{"formula": "SnSSe", "sg": "Imma", "xc": "HSE06@PBE", "theoretical energy band gap [eV]": 1.1, "expt.": "SnSSe (alloy, P-3m1): band gap = 1.59 eV (nanostructure, diffuse reflectance)"}
{"formula": "MnCuZn2", "sg": "P4/mmm", "case": "(110) surface, 5.8 Å film", "xc": "PBE", "theoretical energy band gap [eV]": 0.0}